{"compound": "NiAs-type SnCu", "method": "PBEsol", "average volume per atom [A^3/atom]": 18.3, "lab value": "volume = 19.33 Å³/atom (diffraction)"}
{"compound": "Ga₂AlP₂As", "space_group": "I4̄m2", "method": "r²SCAN", "average volume per atom [A^3/atom]": 21.3}
{"compound": "L10 NiCu", "space_group": "P4/mmm", "method": "PBEsol", "average volume per atom [A^3/atom]": 10.8}
{"compound": "9R Li", "space_group": "R-3m", "method": "PBEsol", "average volume per atom [A^3/atom]": 20.2, "lab value": "volume = 21.06 Å³/atom (20 K, diffraction)"}
{"compound": "CuAl2", "space_group": "P4/mmm", "method": "PBEsol", "average volume per atom [A^3/atom]": 15.8, "lab value": "CuAl2 (I4/mcm): volume = 14.96 Å³/atom (diffraction)"}
{"compound": "Mo₃Ag", "space_group": "P4/mmm", "method": "PBEsol", "average volume per atom [A^3/atom]": 15.7}
{"compound": "MoV2", "space_group": "Fd-3m", "method": "MACE-MPA-0 (machine-learned potential)", "average volume per atom [A^3/atom]": 14.2}
{"compound": "GaAl₂P₃", "space_group": "I4̄m2", "system": "+1.6% [001] uniaxial strain", "method": "PBEsol", "average volume per atom [A^3/atom]": 20.5}
{"compound": "zinc-blende BP", "space_group": "F4̄3m", "method": "PET-MAD-S 1.6 (machine-learned potential)", "average volume per atom [A^3/atom]": 11.7, "lab value": "volume = 11.77 Å³/atom (diffraction)"}
{"compound": "BeZn₃Se₄", "space_group": "P4̄3m", "method": "PBEsol", "average volume per atom [A^3/atom]": 20.8}
{"compound": "wurtzite AlN", "space_group": "P63mc", "system": "+1.5% uniaxial strain along [1-100]", "method": "MEAM (force field)", "average volume per atom [A^3/atom]": 10.5, "lab value": "unstrained AlN (P63mc): volume = 10.43 Å³/atom (diffraction)"}
{"compound": "Na3As-type Na₃Sb", "method": "LDA", "average volume per atom [A^3/atom]": 27.3, "lab value": "volume = 29.48 Å³/atom (diffraction)"}
{"compound": "elpasolite Cs₂AgBiBr₆", "method": "r²SCAN", "average volume per atom [A^3/atom]": 36.5}
{"compound": "LaVBN", "space_group": "P4/nmm", "method": "PET-OMat-S (machine-learned potential)", "average volume per atom [A^3/atom]": 14.2}
{"compound": "K2NiF4-type Ba₂SnO₄", "system": "P = 1.5 GPa", "method": "rigid-ion Morse (force field)", "average volume per atom [A^3/atom]": 16.1, "lab value": "Ba2SnO4 (I4/mmm) at ambient pressure: volume = 16.17 Å³/atom (diffraction)"}
{"compound": "PtCu₃", "space_group": "Pm3̄m", "method": "r²SCAN", "average volume per atom [A^3/atom]": 12.6}
{"compound": "C15 LaAl₂", "method": "PBEsol+SOC", "average volume per atom [A^3/atom]": 21.8}
{"compound": "LiI", "space_group": "P63mc", "method": "PBEsol", "average volume per atom [A^3/atom]": 31.8, "lab value": "LiI (Fm-3m): volume = 27.00 Å³/atom (diffraction)"}
{"compound": "γ-CuI", "method": "PET-OMAD-S+D3(BJ) (machine-learned potential)", "average volume per atom [A^3/atom]": 25.4, "lab value": "volume = 29.08 Å³/atom (diffraction)"}
{"compound": "In4SbN3", "space_group": "P-43m", "method": "LDA", "average volume per atom [A^3/atom]": 18.7}
{"compound": "CuAu-ordered Ga₀.₅Al₀.₅As", "system": "(110) plane strained biaxially by +1.2%", "method": "GFN1-xTB (tight binding)", "average volume per atom [A^3/atom]": 23.0}
{"compound": "omega-Ti", "system": "+1% [11̄00] uniaxial strain", "method": "r²SCAN", "average volume per atom [A^3/atom]": 17.1, "lab value": "unstrained Ti (P63/mmc): volume = 17.64 Å³/atom (diffraction)"}
{"compound": "NaSbF₆", "space_group": "Fm3̄m", "method": "PET-OMAD-S (machine-learned potential)", "average volume per atom [A^3/atom]": 18.8, "lab value": "volume = 17.13 Å³/atom (diffraction)"}
{"compound": "LaNi₂Si₂", "space_group": "I4/mmm", "method": "MACE-MPA-0 (machine-learned potential)", "average volume per atom [A^3/atom]": 16.5}
{"compound": "rock-salt ScP", "space_group": "Fm-3m", "method": "PET-OMAD-S (machine-learned potential)", "average volume per atom [A^3/atom]": 18.0, "lab value": "volume = 18.74 Å³/atom (diffraction)"}
{"compound": "La₃ScP₄", "space_group": "Pm3̄m", "method": "PET-OMAD-S (machine-learned potential)", "average volume per atom [A^3/atom]": 25.1}
{"compound": "YCu", "space_group": "Pm3̄m", "method": "PBEsol", "average volume per atom [A^3/atom]": 20.1}
{"compound": "hcp Zn", "space_group": "P6₃/mmc", "system": "(112̄0) plane strained biaxially by +3%", "method": "PET-MAD-S 1.6 (machine-learned potential)", "remark": "doubtful: it relaxed to a cell whose proportions differ from the given one's by over 8%", "average volume per atom [A^3/atom]": 15.9, "lab value": "unstrained Zn (P63/mmc): volume = 15.21 Å³/atom (diffraction)"}
{"compound": "L12 Pt₃In", "system": "(001) plane strained biaxially by -1.5%", "method": "LDA", "average volume per atom [A^3/atom]": 15.4, "lab value": "unstrained Pt3In (Pm-3m): volume = 15.86 Å³/atom (diffraction)"}
{"compound": "fcc Ir", "space_group": "Fm3̄m", "method": "PBE", "average volume per atom [A^3/atom]": 14.5, "lab value": "volume = 14.15 Å³/atom (diffraction)"}
{"compound": "ZrVC2", "space_group": "P4/mmm", "method": "PBEsol", "average volume per atom [A^3/atom]": 10.8}
{"compound": "wurtzite ZnSe", "space_group": "P6₃mc", "system": "P = 2 GPa", "method": "PBEsol", "average volume per atom [A^3/atom]": 21.8, "lab value": "ZnSe (P63mc) at ambient pressure: volume = 22.39 Å³/atom (diffraction)"}